r2SCAN-L gives TiNb<sub>2</sub>RuN<sub>4</sub> in P-3m1 (on the lattice of TiMo2RuN4) a density of states within about 0.2 eV of the Fermi level of 0.605 states/eV per atom. Hartree-Fock predicts that Cs<sub>2</sub>LiMoF<sub>6</sub> in Fm-3m has a largest spin moment on one atom of 2.165 μB. MS-PBEl gives Sc<sub>3</sub>Ni<sub>2</sub>Zn in P4/mmm a formation energy of -0.45 eV/atom. EAM (force field) predicts that NiCu3 in Pmmm has a volume of 11.6 Å³/atom. r²SCAN gives Sr<sub>2</sub>Pd in I4/mcm a resistivity times mean free path, ρλ (along c) of 26.35 10⁻¹⁶ Ω m². r²SCAN gives BaAg2As2 in P4/mmm a density of states within about 0.2 eV of the Fermi level of 0.344 states/eV per atom, a Drude plasma energy (mean over directions) of 5.379 eV, a Drude plasma energy (in the basal plane) of 3.891 eV, a Drude plasma energy (along c) of 7.518 eV, a resistivity times mean free path, ρλ (mean over directions) of 16.08 10⁻¹⁶ Ω m² and a resistivity times mean free path, ρλ (in the basal plane) of 26.22 10⁻¹⁶ Ω m². HSE gives K<sub>2</sub>TlCl<sub>3</sub> in Immm (+1% biaxial strain in the (100) plane) a calculated smallest direct gap of 4.947 eV, an energy relative to the unstrained cell of 0.624 meV/atom and a mean in-plane stress, positive in tension of 0.299 GPa. GGA-PBEsol gives ZnCdAt<sub>4</sub> in I-4 (1 + 1 superlattice) a mean electron effective mass of 0.16 m_e. GGA-PBEsol predicts that LaAu<sub>4</sub>Ag<sub>2</sub> in I4/mmm has a density of states within about 0.2 eV of the Fermi level of 0.537 states/eV per atom, a shear modulus (Hill average) of 28.35 GPa, a Young's modulus (Hill average) of 78.79 GPa, an elastic constant C11 of 153.1 GPa, an elastic constant C12 of 110.1 GPa and an elastic constant C13 of 87.33 GPa. LAK gives TiIrZn<sub>2</sub> in F-43m a volume of 14.8 Å³/atom. GGA-PBEsol predicts that GeSi<sub>4</sub>C<sub>5</sub> in I-4m2 has a lowest optical phonon at the zone centre (negative if imaginary) of 182.7 cm⁻¹, a mean electronic relative permittivity of 7.253, a mean lattice thermal conductivity at 300 K of 192.0 W/(m K), a lattice thermal conductivity across the c axis at 300 K of 232.5 W/(m K), a mean lattice thermal conductivity at 300 K with a single isotope of each element of 245.2 W/(m K) and a long-wavelength refractive index (mean over directions) of 2.693. PET-OMat-S (machine-learned potential) predicts that SrPtSn<sub>2</sub>Si in I4mm has a shear modulus (Hill average) of 26.08 GPa, a Young's modulus (Hill average) of 69.43 GPa, an elastic constant C11 of 94.40 GPa, an elastic constant C12 of 50.45 GPa, an elastic constant C13 of 57.45 GPa and an elastic constant C33 of 97.22 GPa. GGA-PBEsol predicts that Ba<sub>4</sub>N<sub>2</sub>HI in R-3m (+0.75% uniaxial strain along [0001]) has a volume of 26.8 Å³/atom. SevenNet-0 (machine-learned potential) gives Hg<sub>3</sub>ZnTe<sub>4</sub> in R3m (remark: without LO-TO splitting) a highest zone-center phonon frequency of 152 cm-1. r²SCAN gives CaIn<sub>2</sub>PbI<sub>5</sub>Br in P1 a mean electronic relative permittivity of 4.615 and a long-wavelength refractive index (mean over directions) of 2.148. PET-OMat-S+D3(BJ) (machine-learned potential) gives MgCd<sub>2</sub>Zn<sub>5</sub>O<sub>8</sub> in P3m1 (remark: without LO-TO splitting) a highest zone-center phonon frequency of 582 cm-1. PET-OMAD-S (machine-learned potential) predicts that Ta<sub>5</sub>Nb<sub>2</sub> in R-3m has a shear modulus (Hill average) of 21.12 GPa, a Young's modulus (Hill average) of 60.78 GPa, an elastic constant C11 of 194.9 GPa, an elastic constant C12 of 153.6 GPa, an elastic constant C13 of 150.8 GPa and an elastic constant C33 of 196.9 GPa. r²SCAN predicts that Sn<sub>3</sub>PbSi<sub>2</sub> in Imm2 (+1.2% biaxial strain in the (100) plane) has a lowest optical phonon at the zone centre (negative if imaginary) of 35.38 cm⁻¹. HSE predicts that MgCoSb in F-43m has a volume of 17.8 Å³/atom. r²SCAN gives YRu<sub>2</sub>Cu<sub>2</sub>C in P4/mmm a volume of 14.4 Å³/atom. DFT-LDA gives Ti<sub>3</sub>Mo<sub>3</sub>Ge<sub>2</sub>Si in P-62m (+1% uniaxial strain along [0001]) a density of states within about 0.2 eV of the Fermi level of 0.889 states/eV per atom. HSE predicts that RbNaCdO<sub>2</sub> in C2/m has a lattice constant a of 12.59 Å, a lattice constant b of 3.783 Å, a lattice constant c of 9.173 Å, a density of 4.657 g/cm³, a mean distance to the nearest neighbour of 2.359 Å and a β of the conventional cell of 124.4 °. GGA-PBEsol predicts that ScMoN<sub>3</sub> in Ama2 has a hole mass (harmonic mean over directions) of 0.680 m_e, a shear modulus (Hill average) of 61.20 GPa, a Young's modulus (Hill average) of 160.8 GPa, a Poisson's ratio (Hill average) of 0.314 and a longitudinal speed of sound in a polycrystal of 6.908 km/s. When ZrO2 (P42/nmc) at ambient pressure is measured, the Poisson's ratio is 0.31 (298 K, partially stabilised with 3 mol% Y2O3). When ZrO2 (phase not stated) at ambient pressure is measured, the longitudinal speed of sound is 7020 m/s (ceramic, sample density 5.70 g/cm3) and the transverse speed of sound is 3660 m/s, or 3.66 km/s (ceramic, sample density 5.70 g/cm3). r²SCAN predicts that tetragonal zirconium dioxide (at 15 GPa) has an elastic constant C33 of 436.9 GPa, an elastic constant C44 of 67.06 GPa, a Poisson's ratio (Hill average) of 0.313, a longitudinal speed of sound in a polycrystal of 7.987 km/s, a transverse speed of sound in a polycrystal of 4.167 km/s and an elastic Debye temperature of 632.6 K. When SiC (F-43m) is measured, the volume is 10.35 Å³/atom (diffraction). PET-OMat-S (machine-learned potential) gives zinc-blende silicon carbide a volume of 10.5 Å³/atom. PET-OMat-S (machine-learned potential) predicts that Hg<sub>2</sub>Cd<sub>3</sub>S<sub>4</sub>Se in R3m has an elastic constant C44 of 14.67 GPa, a Poisson's ratio (Hill average) of 0.350, a longitudinal speed of sound in a polycrystal of 3.531 km/s, a transverse speed of sound in a polycrystal of 1.697 km/s and an elastic Debye temperature of 188.9 K. GGA-PBEsol gives CsCa<sub>2</sub>TaO<sub>5</sub> in Immm (on the lattice of RbCa2TaO5) a calculated band gap of 3.23 eV. Measurements on CdAs2 (I4122) find a formation enthalpy of -23.4 kJ/mol (by electromotive force measurements). PET-OMAD-S+D3(BJ) (machine-learned potential) predicts that cadmium diarsenide (CdAs<sub>2</sub>) in P4<sub>3</sub>2<sub>1</sub>2 has a formation energy of 0.08 eV/atom. DFT-LDA predicts that Sc<sub>6</sub>In<sub>2</sub>CN in Fm-3m has a formation energy of -1.07 eV/atom. PET-MAD-S 1.6+D3(BJ) (machine-learned potential) gives digallium pentatelluride (Ga<sub>2</sub>Te<sub>5</sub>) in Cmc2<sub>1</sub> a formation energy of -0.29 eV/atom. OFR2 predicts that Li<sub>2</sub>CaSiSe<sub>4</sub> in I-4 has a calculated smallest direct gap of 2.765 eV. r²SCAN predicts that Ru<sub>5</sub>Pt<sub>3</sub> in Amm2 has an electron-phonon coupling constant λ of 0.644 and an electrons' mean free path at 300 K of 3.010 nm.